Computed values

With DFT (PBEsol), we obtain for Ag2CuAsSe4 in I-4, tetragonal a shear modulus (Hill average) of 14.38 GPa, a Young's modulus (Hill average) of 40.02 GPa, an elastic constant C11 of 77.23 GPa, an elastic constant C12 of 58.25 GPa, an elastic constant C13 of 55.25 GPa and an elastic constant C33 of 67.41 GPa.
With DFT (r2SCAN), we obtain for SrVO2 (strontium vanadium oxide) in R-3m, rhombohedral (at the lattice parameters of CaVO2) a net magnetic moment of 0.74 μB/atom.
Calculations on Cd3Zn3S4Te2 in P3m1 with DFT (r2SCAN) yield a mean electron effective mass of 0.15 m_e.
With TM, we obtain for the Pt-Ni compound PtNi in R-3m, rhombohedral (at the lattice parameters of CuNi) a density of states within about 0.2 eV of the Fermi level of 0.957 states/eV per atom, a mean Fermi velocity of 4.560 10⁵ m/s, a spin polarisation near the Fermi level of -49.74 % and a largest spin moment on one atom of 0.675 μB. In the lab, unstrained Ni0.5Pt0.5 (alloy, Fm-3m) shows an ordered moment of 0.28 μB (for Ni, magnetic diffuse neutron scattering).
Calculations on Zr2TaSi2 in P4/mbm with DFT (PBEsol) (remark: without LO-TO splitting) yield a highest zone-center phonon frequency of 440 cm-1.
Calculations on TiV3O6 (titanium vanadium oxide) in R3, rhombohedral with MACE-MPA-0 (machine-learned potential) yield a bulk modulus of 192 GPa.
Calculations on SrRuIrO6 in P312 with DFT (PBEsol) yield a transverse speed of sound in a polycrystal of 2.401 km/s and an elastic Debye temperature of 335.7 K.
Calculations on InGaTe3 (indium gallium telluride) in Cmc2_1, orthorhombic with r²SCAN+D3(BJ) yield a highest zone-centre vibration of the computed cell of 230.7 cm⁻¹.
With DFT (PBEsol), we obtain for ZnGa4P4S in R3m, rhombohedral ((11-20)-plane biaxial strain: +1.5%, cell clamped out of plane) a lowest optical phonon at the zone centre (negative if imaginary) of 54.97 cm⁻¹, a mean electronic relative permittivity of 9.901 and a long-wavelength refractive index (mean over directions) of 3.147.
Calculations on AgAl2O3Br in Cm, monoclinic with hybrid DFT (HSE06) (remark: doubtful) yield a hole mass (harmonic mean over directions) of 0.611 m_e.
Calculations on the Mg-Sc-Ag compound Mg2ScAg3 in P4/mmm, tetragonal with HSE12s yield a computed band gap of 0.00 eV.
With PET-OMat-S (machine-learned potential), we obtain for the Ta-Au compound TaAu in P4/nmm, tetragonal (remark: without LO-TO splitting) a highest zone-center phonon frequency of 141 cm-1.
With vdW-DF3-opt1, we obtain for YZrSb2 (yttrium zirconium antimonide) in C2/m, monoclinic a density of states within about 0.4 eV of the Fermi level of 0.487 states/eV per atom.
With DFT (PBEsol), we obtain for AZTS (Ag2ZnSnS4) in I-42m, tetragonal ((110)-plane biaxial strain: +1%, cell clamped out of plane) (remark: doubtful: the gap is so narrow that the bands may be crossed or inverted) a computed band gap of 0.09 eV.
Calculations on Rh3P3ICl5 in P31m, trigonal with DFT-LDA (remark: doubtful) yield a hole mass (harmonic mean over directions) of 1.028 m_e.
Calculations on the La-Y-In compound LaY2In in Pmm2, orthorhombic with hybrid DFT (HSE06) yield a computed band gap of 0.00 eV.
With MS-B86bl, we obtain for D019 Fe3Ga in P63/mmc a volume of 12.0 Å³/atom. Experimentally, Fe3Ga (Pm-3m) has a volume of 12.45 Å³/atom (diffraction).
With rev-vdW-DF2, we obtain for Rb2TaSBr5 in I4mm, tetragonal a formation energy of -1.61 eV/atom.
With DFT (r2SCAN), we obtain for SrNiSi (strontium nickel silicide) in P4/nmm, tetragonal a lattice constant a of 3.984 Å, a lattice constant c of 8.896 Å, a density of 4.102 g/cm³, a mean distance to the nearest neighbour of 2.588 Å, a shortest distance from Sr to its first shell of neighbours of 3.209 Å and a longest distance from Sr to its first shell of neighbours of 3.307 Å.
With SevenNet-0 (machine-learned potential), we obtain for Bi4Se3O4 in Amm2 (-3.6% biaxial strain in the (010) plane) a volume of 19.5 Å³/atom.
Calculations on Ga2AlP2As in I-4m2, tetragonal ((001)-plane biaxial strain: -2.25%, cell clamped out of plane) with PET-OMAD-S (machine-learned potential) yield an energy relative to the unstrained cell of 11.79 meV/atom and a mean in-plane stress, positive in tension of -4.197 GPa.
With DFT (PBEsol), we obtain for NaInGeO4 in I-4, tetragonal (remark: without LO-TO splitting) a highest zone-center phonon frequency of 772 cm-1.
Calculations on BeCu2BrCl3 in Cm, monoclinic (-2.4% (010) biaxial strain) with hybrid DFT (HSE06) yield a longest distance from Be to its first shell of neighbours of 2.194 Å and a strain normal to the (010) plane of 2.302 %.
Calculations on Ta2WMoC4 (tantalum tungsten molybdenum carbide) in Amm2, orthorhombic with DFT (r2SCAN) yield a density of states within about 0.2 eV of the Fermi level of 0.601 states/eV per atom.